DFT results

Task: estimate the DFT (r2SCAN) result for MoB₃ [R-3m].
Answer: average volume per atom 8.5 Å3/atom

Q: What does r2SCAN+D4 give for BiAl₂Te₂ [P-3m1]?
A: The average volume per atom is 33.5 Å3/atom.

Q: What does r2SCAN+rVV10 give for NaLiZn₂Sb₂ [P-4m2]?
A: The average volume per atom is 21.4 Å3/atom.

Q: What does r2SCAN+rVV10 give for Rb₂SnAs₂ [Ibam]?
A: The average volume per atom is 35.9 Å3/atom.
In experiments on Rb2SnAs2 (Ibam), the volume is 36.15 Å³/atom (diffraction).

Q: What does DFT (r2SCAN) give for BeO [P6₃/mmc]?
A: The average volume per atom is 8.4 Å3/atom.
Experiment gives BeO (P63mc) a volume of 6.90 Å³/atom (diffraction).

Q: What does hybrid DFT (HSE06) give for CsCu₃Se₂ [P-3m1]?
A: The average volume per atom is 31.5 Å3/atom.

Task: estimate the DFT (r2SCAN) result for LuMgPd2 [Fm-3m].
Answer: average volume per atom 18.1 Å3/atom

Task: estimate the rev-vdW-DF2 result for PbIBr [Aem2].
Answer: average volume per atom 33.7 Å3/atom

Task: estimate the r2SCAN+D3 result for Lu(NH₃)I₃ [Pm].
Answer: average volume per atom 26.0 Å3/atom

Q: What does r2SCAN+rVV10 give for Cd₃SnTe [R3m]?
A: The average volume per atom is 30.4 Å3/atom.

Task: estimate the DFT (r2SCAN) result for T2-W₅SiB₂.
Answer: average volume per atom 12.6 Å3/atom

Q: What does DFT (PBE) give for RbAg₂Cu₂Se₂S [Cmcm]?
A: The average volume per atom is 24.4 Å3/atom.

Q: What does DFT (PBEsol) give for BaCuSi [P-6m2]?
A: The average volume per atom is 24.1 Å3/atom.

Q: What does DFT (r2SCAN) give for ScNb₅Ga₂Si₂ [Amm2]?
A: The average volume per atom is 16.7 Å3/atom.

Task: estimate the DFT (PBEsol) result for NaTiO(AsO4) [Cc].
Answer: average volume per atom 12.1 Å3/atom

Task: estimate the DFT (r2SCAN) result for ZrNb₃ [P4/nmm].
Answer: average volume per atom 19.3 Å3/atom

Q: What does r2SCAN+U give for RbLiO [Pnma]?
A: The average volume per atom is 16.9 Å3/atom.
Measurements on RbLiO (Pnma) find a volume of 17.11 Å³/atom (diffraction).

Q: What does DFT (r2SCAN) give for ScGeSi [Cmcm]?
A: The average volume per atom is 17.7 Å3/atom.

Q: What does r2SCAN+rVV10 give for LuB₂C₂ [P4/mbm]?
A: The average volume per atom is 9.6 Å3/atom.
Experiment gives it a volume of 9.76 Å³/atom (diffraction).

Q: What does DFT (r2SCAN) give for Cs₂CaSiO₄ [P2₁/m]?
A: The average volume per atom is 18.7 Å3/atom.

Task: estimate the DFT (r2SCAN) result for CdZnTi2O6 [R3].
Answer: average volume per atom 10.8 Å3/atom

Task: estimate the hybrid DFT (HSE06) result for Ba₂PtHfO₆ [Fm-3m].
Answer: average volume per atom 13.6 Å3/atom

Q: What does DFT (r2SCAN) give for KNaAu₂H₆ [P4/nmm]?
A: The average volume per atom is 12.9 Å3/atom.

Task: estimate the DFT (PBEsol) result for Sr₂TcRh₄B₄ [Fmmm].
Answer: average volume per atom 14.1 Å3/atom